Computed values

## Pb2YSbO6 (Fm-3m)
LDA results
electron effective mass: 0.30 electron masses

## Cu$_5$AgSe (P4/mmm, tetragonal)
SevenNet-0 (machine-learned potential) results
bulk modulus: 97 GPa

## FePt$_3$ (I4/mmm, tetragonal)
SevenNet-l3i5 (machine-learned potential) results
remark: not the ground state
volume: 14.7 Å³ per atom
observed: FePt3 (Pm-3m): volume = 14.42 Å³/atom (diffraction)

## Sn$_6$Si$_3$C (I$\bar{4}$m2, tetragonal)
PET-OMat-S (machine-learned potential) results
volume: 26.8 Å³ per atom